Simulation summary

compound & space group & functional & B$_0$ [GPa] & experiment \\
\hline
CaCu3Ti4O12 & Im-3 & DFT-r2SCAN & 228 & bulk modulus = 212 GPa (powder, energy-dispersive X-ray diffraction to 46 GPa at room temperature) \\
Sb1 Se3 Te1 & P$\bar{1}$, #2 & r²SCAN+rVV10 & 18 & - \\
Ga4GeS4 & Pa-3 & r²SCAN+rVV10 & 48 & - \\
C3 Nb1 Ti5 & C2/m, #12 & DFT-PBEsol & 149 & - \\